DFT results

At the HSE12 level, Cu3Sn4 (C2/m) shows a calculated band gap Eg of 0.0 eV.
According to DD-r²SCANH+SOC, monoclinic AlCsS₂ (C2/c) has a calculated band gap Eg of 5.9 eV.
According to DFT-LDA, tetragonal Ni₆SnTa (P4/mmm) (+2% biaxial strain in the (110) plane) has a calculated band gap Eg of 0.0 eV.
According to HSE06 hybrid DFT, trigonal As₂CrHf (P3̄m1) (-2% biaxial strain in the (0001) plane) has a calculated band gap Eg of 0.0 eV.
According to sX-LDA, CuBiS2 (Pnma) (-2.4% uniaxial strain along [001]) has a calculated band gap Eg of 1.3 eV. Measurements on unstrained CuBiS2 (Pnma) find a band gap of 1.65 eV.
According to r²SCAN+rVV10, YMnRuSi2 (I-4m2) has a calculated band gap Eg of 0.0 eV.
According to HSE06 hybrid DFT, zincblende MgTe (+2.25% shear strain between [001] and [110]) has a calculated band gap Eg of 3.2 eV. Measurements on unstrained MgTe (F-43m) find a band gap of 3.6 eV.
According to r²SCAN+D3(BJ), monoclinic HfSe₆Ti (Pm) has a calculated band gap Eg of 0.3 eV.
At the HSE06 hybrid DFT level, cubic AlGa₃N₄ (P4̄3m) (+0.8% biaxial strain in the (001) plane) shows a calculated band gap Eg of 3.5 eV. Experiment gives Al0.25Ga0.75N (alloy) an optical gap of 4.2 eV (film, nanostructure, 10 K, approximate absorption edge, waveguide layer in GaN quantum dot heterostructure, photoluminescence excitation).
At the r2SCAN meta-GGA level, Ca5Mg (P-62m) shows a calculated band gap Eg of 0.0 eV.
According to AM05, tetragonal AlLiMg₂O₄ (I4̄2m) has a calculated band gap Eg of 4.2 eV.
According to rMS-RPBEl, RuB2-type B₂Os (+1% biaxial strain in the (001) plane) has a calculated band gap Eg of 0.0 eV. Measurements on unstrained B2Os (Pmmn) find a band gap of 0 eV (a metal, no gap).
At the LAK level, LaAuAl (Imm2) (on the lattice of LaZnAl) shows a calculated band gap Eg of 0.0 eV.
At the HSE06 hybrid DFT level, orthorhombic Br₄CdNa₂ (Cmmm) shows a calculated band gap Eg of 4.4 eV.
According to HSE06 hybrid DFT, trigonal Al₆As₄PSb (P3m1) (on the lattice of Ga6PAs4Sb) has a calculated band gap Eg of 1.2 eV.
According to r²SCAN+rVV10, orthorhombic BiNiSe (Pmn2₁) has a calculated band gap Eg of 0.0 eV.